Computed values

formula	symmetry	case	measured	functional	result
Ga₂AlSbAs₂	P3m1, trigonal	-	-	DFT-PBE	energy of formation -0.27 eV per atom
Ga₁₃Ge₂	R-3m, rhombohedral	-	-	DFT-PBE	energy of formation 0.06 eV per atom
calcite-type ScBO₃	-	under an applied pressure of 3 GPa	-	DFT-PBE	change in volume -1.833 %
B1 ZnS	-	-	ZnS (P63mc): volume 19.81 Å³/atom (diffraction)	MACE-MPA-0 (machine-learned potential)	volume 16.5 Å³ per atom